| Crystal | Space group | Case | Functional | Remark | Result | measured |
|---|---|---|---|---|---|---|
| CrFeNi6 | P4/mmm | - | MEAM (force field) | - | lowest zone-center optical phonon frequency (negative if imaginary) 140.7 cm⁻¹ | - |
| Pb4SbAsBr2 | I-4m2 | under biaxial strain of +4.5% in the (001) plane | r²SCAN | - | (001) out-of-plane strain -1.794 % | - |
| LiIrSn2O6 | R3 | - | HSE06 | - | heat of formation -1.44 eV per atom | - |
| LiH3N3C3S3Cl | R3m | - | PBEsol | doubtful | electron effective mass m* 1.57 m0 | - |
| Cr3Si-type V3Ni | - | [111] axis strained by -3%, remaining dimensions unchanged | MEAM (force field) | - | energy difference ΔE with respect to the unstrained lattice 8.980 meV atom⁻¹; uniaxial stress (tension positive) -7.453 GPa | - |
| CaFe5 | P6/mmm | - | SCAN | doubtful: it includes the strain energy of another functional's geometry | heat of formation 0.20 eV per atom | - |
| MnFePtNi5 | Amm2 | +1% uniaxial strain along [100] | PET-OMat-S (machine-learned potential) | - | average volume per atom 11.9 Å^3/atom | - |
| Ge3Nb3N4O6 | Amm2 | on the lattice of Zr3Nb3N4O6 | PBEsol | - | average DOS within approximately ±0.4 eV of the Fermi level 0.407 states/eV per atom | - |
| SbAuF6 | R-3 | - | HSE06 | - | calculated band gap 1.90 eV | - |
| Ba2IrO4 | I4/mmm | (100)-plane biaxial strain: +1.6%, cell clamped out of plane | LDA | - | calculated band gap 0.00 eV | Ba2IrO4 (I4/mmm): band gap = 0.11 eV (film, 295 K, optical absorption edge) |
| Mo4NiGaC2 | P-6m2 | on the lattice of V4NiGaC2 | r²SCAN | - | average distance from each atom to its closest neighbor 2.175 Å; mean Mo-site bond distance (CN = 3) 2.048 Å | - |
| HfSe3 | P21/m | +1.5% [010] uniaxial strain | HSE06+D3 | - | length of lattice vector a 5.354 Å; unit-cell edge length b 3.765 Å; lattice constant c 9.557 Å; density 7.220 g/cc; average distance from each atom to its closest neighbor 2.524 Å; shortest Se nearest-neighbour distance 2.342 Å | HfSe3 (P21/m): a = 5.379 Å (295 K, powder X-ray diffraction, on the paper's own axes) |
| Zr3AlSe | Cmcm | - | r²SCAN | - | average volume per atom 21.5 Å^3/atom | - |
| 1T-TiSe2 | - | -0.75% [1-100] uniaxial strain | rev-vdW-DF2 | - | average DOS within approximately ±0.2 eV of the Fermi level 0.333 states/eV per atom; mean carrier speed at the Fermi energy 3.828 10⁵ m/s; energy difference ΔE with respect to the unstrained lattice 0.457 meV atom⁻¹; uniaxial stress (tension positive) -0.755 GPa | - |
| Ba3Cu2P4 | C2/m | - | HSE06 | - | average volume per atom 23.2 Å^3/atom | - |
| L21 CeAu2In | - | - | HSE06 | - | magnetization M 0.25 Bohr magnetons per atom | - |
| Sr2Au2PAs | P-6m2 | -1.2% [11-20] uniaxial strain | r²SCAN | - | average transverse strain 0.350 % | - |
| C20H14N4 | P-1 | - | evGW0@PBEsol | - | calculated min. direct gap 4.085 eV | - |
| ScPb2TaO6 | P4/mmm | at a pressure of 8 GPa | vdW-DF-cx | doubtful | orientationally averaged effective hole mass (harmonic average) 0.461 m0 | - |
| InAl3N2As2 | Cm | at a pressure of 3 GPa | PBEsol | - | average DOS within approximately ±0.2 eV of the Fermi level 0.075 states/eV per atom | - |
| Y2MnS4 | Fd-3m | +3% uniaxial strain along [001] | PBEsol | - | density 3.648 g/cc; average distance from each atom to its closest neighbor 2.500 Å; shortest S nearest-neighbour distance 2.417 Å; longest S–X distance (X = first-shell neighbor) 2.732 Å; average transverse strain -1.094 % | unstrained Y2MnS4 (orthorhombic, Cmcm): density = 3.94 g/cm³ |
| HfIr5Al4 | P4/mmm | [001] axis strained by +2.25%, remaining dimensions unchanged | PET-OMat-S (machine-learned potential) | - | energy difference ΔE with respect to the unstrained lattice 8.094 meV atom⁻¹; uniaxial stress (tension positive) 7.793 GPa | - |
| Cr | P63/mmc | - | PBEsol | - | average DOS within approximately ±0.2 eV of the Fermi level 1.565 states/eV per atom; mean carrier speed at the Fermi energy 2.592 10⁵ m/s | - |
| GeCO4 | I-4 | - | vdW-DF-cx | - | heat of formation -1.40 eV per atom | - |
| zinc-blende BeS | F-43m | under biaxial strain of +1.5% in the (111) plane | optPBE-vdW | - | electron effective mass m* 0.39 m0 | - |
| Mn2Fe2Al7 | C2/m | - | r²SCAN | - | mean Fe-site bond distance (CN = 8) 2.570 Å | - |
| Co2Al3 | I4/mmm | - | TM | - | heat of formation -0.50 eV per atom | - |
| HfCuSiP | P4/nmm | - | MACE-MPA-0 (machine-learned potential) | - | lowest zone-center optical phonon frequency (negative if imaginary) 87.21 cm⁻¹ | - |
| NaSbTe2 | P1 | P1 order with 58% unlike pairs | LAK | - | orientationally averaged effective hole mass (harmonic average) 0.896 m0 | - |
| MnCr2SiSe6 | R3 | (0001)-plane biaxial strain: +2%, cell clamped out of plane | HSE06 | - | average distance from each atom to its closest neighbor 2.519 Å; shortest Mn nearest-neighbour distance 2.630 Å; longest Mn–X distance (X = first-shell neighbor) 2.779 Å | - |
| Rh2Co3 | I4/mmm | - | PBEsol | - | average volume per atom 11.7 Å^3/atom | - |
| Cs2MnBr4 | I4/mmm | - | PBEsol | not the ground state | heat of formation -1.49 eV per atom | - |